At the r2SCAN+rVV10 level, Al2BaBr6Te (P1) shows a static relative permittivity of 5.5. At the r2SCAN+rVV10 level, Cs3I9Sb2 (R3m) shows a static relative permittivity of 11.1. According to r2SCAN+rVV10, Ga2S3 (C2) has a static relative permittivity of 9.9. Measurements on Ga2S3 (γ, F-43m) find a static permittivity of 7.5 (298 K, infrared reflectivity). According to r²SCAN, RbCaIrH6 (F-43m) has a static relative permittivity of 12.8. At the r²SCAN level, BaCoH6K (F-43m) shows a static relative permittivity of 7.6. At the r²SCAN level, CCl2Hg3NS (I4/mmm) shows a static relative permittivity of 15.1. According to r²SCAN, BaGa2SnSe6 (P1) has a static relative permittivity of 14.7. According to r²SCAN, AgNbO3 (R3c) has a static relative permittivity of 48.4. In the lab, AgNbO3 (Pbcm) shows a static permittivity of 120 (powder, dielectric measurement at 1 MHz). According to r2SCAN+rVV10, KLi5Se3 (Amm2) has a static relative permittivity of 7.4. At the r2SCAN+rVV10 level, ClNbO4 (P2_1) shows a static relative permittivity of 17.1. At the r²SCAN level, CN4Th2 (P-3m1) shows a static relative permittivity of 17.6. According to r2SCAN+rVV10, 2H-I2Pb has a static relative permittivity of 16.6. Measurements on I2Pb (P-3m1) find a static permittivity of 20.8 (at 0.5 to 1 MHz). According to r²SCAN, BiS2Tl (R-3m) has a static relative permittivity of 105.6. According to r2SCAN+D4, BiO(IO3) (Pca21) has a static relative permittivity of 29.4. According to HSE06, CuLiO6Ta2 (R3) has a static relative permittivity of 56.7. According to r²SCAN, BaN6 (C2/m) has a static relative permittivity of 7.0. In experiments on BaN6 (P21/m), the static permittivity is 7.7. At the r2SCAN+rVV10 level, O4SbV (P2_1/m) shows a static relative permittivity of 28.2. At the r2SCAN+rVV10 level, NaBBr4 (Cmcm) shows a static relative permittivity of 8.3. At the r²SCAN level, CaZnGeO4 (I-4) shows a static relative permittivity of 12.0. According to r2SCAN+rVV10, cubic Br6Cs2Sn has a static relative permittivity of 5.7. According to r²SCAN, B2NbO6Rb (Pmn2_1) has a static relative permittivity of 10.1. According to r²SCAN, lithium niobite (LiNbO2) has a static relative permittivity of 14.8. According to r²SCAN, O21P6SiTh2 (P2_1/m) has a static relative permittivity of 6.9. According to r2SCAN+rVV10, AlCNSi (P3m1) has a static relative permittivity of 9.4.